Simulation summary

[DFT-LDA] PbSiAs2 (space group R3m, no. 160): cell volume per atom = 27.7 Å³ per atom
[rigid-ion Morse (force field)] cubic CaZrO3 (space group Pm-3m), at 6 GPa: cell volume per atom = 13.6 Å³ per atom [measured: CaZrO3 (Pm-3m) at ambient pressure: volume = 12.99 Å³/atom (diffraction)]
[DFT (PBE)] HgZnTe2 (space group R3m, no. 160): cell volume per atom = 33.0 Å³ per atom
[DFT (PBEsol)] Ba2TiSnO6 (space group Fm-3m, no. 225), under 9 GPa: cell volume per atom = 12.6 Å³ per atom
[PET-MAD-S 1.6 (machine-learned potential)] Y3Sc4N7 (space group R-3m), R-3m order with 29% unlike pairs: cell volume per atom = 12.7 Å³ per atom
[r2SCAN meta-GGA] NiSi (space group Pmmn): cell volume per atom = 11.3 Å³ per atom [measured: NiSi (Pnma): volume = 12.15 Å³/atom (diffraction)]
[DFT-LDA] Ti3Co3GeSi2 (space group P-62m), at 3 GPa: cell volume per atom = 12.3 Å³ per atom
[DFT (PBEsol)] Zn2STe (space group P3m1, no. 156): cell volume per atom = 23.5 Å³ per atom
[r2SCAN meta-GGA] Rb2O6IBr (space group R3m, no. 160), biaxial ε_∥ = +1%, (10-10) plane: cell volume per atom = 18.7 Å³ per atom
[DFT (PBE)] AuAg9In2 (space group Cmmm), +2.4% biaxial strain in the (001) plane: cell volume per atom = 18.7 Å³ per atom
[DFT (PBE)] Nb2MoGeSi5 (space group Cm, no. 8): cell volume per atom = 14.8 Å³ per atom
[DFT (PBEsol)] ScTi6W (space group P-6m2): cell volume per atom = 17.0 Å³ per atom
[PW91] Hf2TiCN2 (space group Imm2, no. 44): cell volume per atom = 11.4 Å³ per atom
[DFT (PBE)] stannite-type CZTS: cell volume per atom = 20.4 Å³ per atom [measured: Cu2ZnSnS4 (I-4): volume = 20.02 Å³/atom (293 K, diffraction)]
[MACE-MPA-0 (machine-learned potential)] MnGeS2 (space group C2/m), -1% biaxial strain in the (001) plane: cell volume per atom = 18.8 Å³ per atom
[DFT (PBE)] Fe3CoNi2 (space group C2/m, no. 12), +1% [001] uniaxial strain: cell volume per atom = 11.3 Å³ per atom
[PET-OMAD-S (machine-learned potential)] ditungsten nitride (space group R-3m, no. 166): cell volume per atom = 11.9 Å³ per atom
[PET-OMat-S (machine-learned potential)] ZrTa3C4 (space group C2/m, no. 12), biaxial ε_∥ = +0.5%, (001) plane: cell volume per atom = 11.7 Å³ per atom
[DFT (PBE)] GaAlSe3 (space group C2/m, no. 12), under 0.5 GPa: cell volume per atom = 22.9 Å³ per atom
[DFT (PBEsol)] TaTi2PdSi4 (space group Pmmm), at 10 GPa: cell volume per atom = 13.6 Å³ per atom
[PET-OMat-S (machine-learned potential)] Li4Cl3Br (space group R-3m, no. 166): cell volume per atom = 18.0 Å³ per atom
[DFT (PBE)] LiNbO3-type lithium tantalate: cell volume per atom = 10.8 Å³ per atom [measured: volume = 10.57 Å³/atom (293 K, diffraction)]
[Stillinger-Weber (force field)] Zn4S3Se (space group P3m1): cell volume per atom = 20.6 Å³ per atom
[PET-OMat-S (machine-learned potential)] alpha-Sr2VO4 (space group I4/mmm, no. 139): cell volume per atom = 13.9 Å³ per atom [measured: volume = 13.22 Å³/atom (diffraction)]